SevenNet-0 (machine-learned potential) predicts that tetragonal La-Ca compound LaCa [P4/mmm, No. 123] has a formation energy per atom of 0.1 eV/atom.
DFT-LDA gives MgO [P63mc] a calculated smallest direct gap of 3.544 eV. When MgO (Fm-3m) is measured, the band gap is 7.77 eV.
r2SCAN meta-GGA gives Sn2PbSi [R3m] (-2% uniaxial strain along [0001]) an average Poisson strain of 0.425 %.
DFT (PBE) gives TiCoP [Pnma] a magnetization M of 0.0 μB per atom.
DFT (PBEsol) gives V3Co [Pm-3n] (+1.6% biaxial strain in the (001) plane) a density of 7.050 g cm⁻³, an average nearest-neighbor distance ⟨dNN⟩ of 2.379 Å, a minimum first-shell coordination distance d_min of V of 2.281 Å, a distance from vanadium to the furthest atom in its first coordination sphere of 2.853 Å and an out-of-plane strain normal to (001) of -0.880 %.
TPSS predicts that orthorhombic SnGeO₄ [Cmmm, No. 65] (+0.5% [100] uniaxial strain) has a calculated smallest direct gap of 0.756 eV.
MACE-MPA-0 (machine-learned potential) predicts that hexagonal Co-Ag compound CoAg [P-6m2, No. 187] (-1% [11-20] uniaxial strain) has a strain energy of 0.718 meV atom⁻¹ and a uniaxial normal stress (compression negative) of -1.598 GPa.
DFT (PBEsol) gives CdTiH3F3 [Pmmm] (+2.4% uniaxial strain along [010], other dimensions held) an average nearest-neighbor distance ⟨dNN⟩ of 1.855 Å, a minimum first-shell coordination distance d_min of Cd of 1.820 Å and a distance from cadmium to the furthest atom in its first coordination sphere of 1.956 Å.
DFT (PBEsol) gives cubic Ag-Cu-Ga compound AgCu₂Ga [F-43m, No. 216] (fixed AgCu₂Al cell) a lowest optical-branch frequency at the BZ center (negative for an imaginary mode) of 133.1 cm⁻¹.
DFT (PBEsol) predicts that tetragonal ZrO₂ (zirconium oxide) [P4₂/nmc, No. 137] ((001) in-plane biaxial strain of -2.4%) has a calculated electronic band gap of 4.2 eV. Measurements on unstrained ZrO2 (tetragonal, P42/nmc) find a band gap of 5.8 eV.
DFT (PBEsol) predicts that cubic HgSO₄ [F-43m, No. 216] has a formation energy per atom of -0.9 eV/atom. Experimentally, HgSO4 (Pmn21) has a formation enthalpy of -707.5 kJ/mol (298 K).
DFT (PBEsol) gives HgSnN2 [R3m] (+2.4% uniaxial strain along [11-20]) an atomic volume of 16 Å^3/atom.
revPBE gives Cu2BiSb [P-6m2] an average DOS within approximately ±0.2 eV of the Fermi level of 0.423 states/eV per atom and an average vF of 7.754 10⁵ m/s.
DFT (PBEsol) gives trigonal MgCd₃Se₃Te [P3m1, No. 156] (+1.5% [11-20] uniaxial strain) an effective mass of electrons of 0.08 m_e.
rev-vdW-DF2 gives cubic Zn-Pt-Ag-Ga compound ZnPtAgGa [F-43m, No. 216] an average DOS within approximately ±0.2 eV of the Fermi level of 0.346 states/eV per atom and an average vF of 9.558 10⁵ m/s.
PET-OMAD-S+D3(BJ) (machine-learned potential) predicts that monoclinic HfSi₅N₈ [Pm, No. 6] (remark: without LO-TO splitting) has a highest optical phonon frequency at Γ of 1104 cm⁻¹.
vdW-DF2 gives ZrSi2 [Cmcm] (+1% biaxial strain in the (001) plane, other dimensions held) a calculated electronic band gap of 0.0 eV. As measured, unstrained ZrSi2 (Cmcm) has a band gap of 0 eV (metallic, no gap).
TPSS gives cubic Au-Bi compound Au₂Bi [Fd-3m, No. 227] (at p = 0.5 GPa) an average DOS within approximately ±0.2 eV of the Fermi level of 0.224 states/eV per atom.
DFT (PBE) predicts that cubic Nb₄C₃N [Pm-3m, No. 221] (fixed Zr₄C₃N cell) (remark: doubtful) has an average DOS within approximately ±0.2 eV of the Fermi level of 0.450 states/eV per atom.
r2SCAN meta-GGA gives HCrO2 [Pmn21] (remark: not the ground state) a density of 4.505 g cm⁻³, an average nearest-neighbor distance ⟨dNN⟩ of 1.379 Å, an a of 2.980 Å, a unit cell dimension b of 4.322 Å, a lattice constant c of 4.865 Å and a smallest separation between any chromium atom and another atom of 1.967 Å. Experiment gives it a = 2.963, b = 4.332, c = 4.873 Å (diffraction, on the paper's own axes). Experiment gives HCrO2 (bracewellite, Pnma) a density of 4.47 g/cm³ (single crystal).
WC predicts that orthorhombic Co₃Ru₂PtSi₃ (cobalt ruthenium platinum silicide) [Amm2, No. 38] (fixed Pd₃Ru₂PtSi₃ cell) has an average DOS within approximately ±0.2 eV of the Fermi level of 0.997 states/eV per atom, a spin polarisation near the Fermi level of -46.05 % and a largest local spin magnetic moment μ_spin of 1.491 Bohr magnetons.
PET-OMat-S (machine-learned potential) predicts that PtCoO2 [R-3m] (-3% uniaxial strain along [11-20]) has an atomic volume of 10 Å^3/atom.
DFT (PBEsol) gives orthorhombic Fe-Pt-Ni compound FePtNi₆ [Pmm2, No. 25] ((010) in-plane biaxial strain of +2%) an atomic volume of 11 Å^3/atom.
MACE-MPA-0 (machine-learned potential) predicts that PtCo3GeSi3 [Pm] (+2.4% biaxial strain in the (001) plane) has an atomic volume of 13 Å^3/atom.
DFT (PBE) predicts that InGa3O6 [R-3] (remark: doubtful: it includes the strain energy of another functional's geometry) has a formation energy per atom of -1.7 eV/atom.
r2SCAN meta-GGA predicts that cubic TaGe (tantalum germanide) [F-43m, No. 216] has an average DOS within approximately ±0.2 eV of the Fermi level of 0.704 states/eV per atom and an average vF of 4.243 10⁵ m/s.
DFT (PBEsol) predicts that hexagonal Na₃LiS₄ (sodium lithium sulfide) [P-6m2, No. 187] (-1% [0001] uniaxial strain) (remark: doubtful) has an average high-frequency dielectric constant of 4.440.
PBE+U predicts that hexagonal SrEuP₂ (strontium europium phosphide) [P-62m, No. 189] has an a of 8.017 Å and a lattice constant c of 6.040 Å.
MACE-MPA-0 (machine-learned potential) gives rhombohedral Cu₂CdZn₂O₅ (copper cadmium zinc oxide) [R3m, No. 160] a formation energy per atom of -1.0 eV/atom.
DFT (PBEsol) gives tetragonal BaTiO3 [P4mm] a density of 6.108 g cm⁻³, an average nearest-neighbor distance ⟨dNN⟩ of 2.083 Å, an a of 3.956 Å and an avg. NN distance at the Ba site (8 neighbors) of 2.789 Å. As measured, it has a density of 6.02 g/cm³ (perovskite) and a = 4.01 Å.
r2SCAN meta-GGA predicts that a 2D sheet of WSeTe (+1% uniaxial strain along the shortest lattice vector) has a strain energy of 1.096 meV atom⁻¹ and a uniaxial stress (tension positive) of 1.021 N/m.
DFT-LDA gives tetragonal SnS₂ (tin sulfide) [I-42d, No. 122] an atomic volume of 25 Å^3/atom.